DFT results

## BiAuSrBa (space group F-43m)
PET-MAD-S 1.6 (machine-learned potential) results
formation energy: -1.0 eV/atom

## Au2BaSb2 (space group P2_1/m)
LDA results
density of states within about 0.2 eV of the Fermi level: 0.337 states/eV per atom

## Nb (space group Im-3m), +1.5% uniaxial strain along [001]
GFN1-xTB (tight binding) results
energy relative to the unstrained cell: 1.362 meV/atom
uniaxial stress, positive in tension: 1.265 GPa

## ordered Ta0.5Nb0.5Cr2 (space group F-43m)
MACE-MPA-0 (machine-learned potential) results
formation energy: -0.1 eV/atom

## TaTiMo2P4 (space group Amm2)
PET-OMat-S (machine-learned potential) results
volume: 15 Å³/atom

## Cs2SeI4 (space group I4/mmm), +2.4% biaxial strain in the (001) plane, other dimensions held
optB88-vdW results
remark: without LO-TO splitting
highest zone-center phonon: 139 cm-1

## CuGa3P2Se2 (space group P-4m2)
HSE06 results
lowest optical phonon at the zone centre (negative if imaginary): 60.68 cm⁻¹

## BaSiF6 (space group Fm-3m), under biaxial strain of +4.5% in the (001) plane
r2SCAN results
volume: 21 Å³/atom
experimental value: unstrained BaSiF6 (R-3m): volume = 13.08 Å³/atom (diffraction)

## GaRuMg (space group Pmmm), under biaxial strain of +0.8% in the (100) plane
r2SCAN results
longest distance from Ru to its first shell of neighbours: 2.930 Å
strain normal to the (100) plane: -0.676 %

## gamma′-Co3Ta
PBEsol results
volume: 12 Å³/atom
experimental value: volume = 12.36 Å³/atom (diffraction)

## foordite Nb2SnO6, under biaxial strain of -4.5% in the (001) plane
r2SCAN+D3(BJ)-ATM results
calculated band gap: 1.8 eV
experimental value: unstrained Nb2SnO6 (C2/c): optical gap = 2.33 eV (roughly, with about 2.45 eV in most powders from a flux, at an unstated temperature, by diffuse reflectance)

## InTe (space group Pnnm)
PBEsol results
volume: 30 Å³/atom
experimental value: InTe (Fm-3m): volume = 29.22 Å³/atom (diffraction)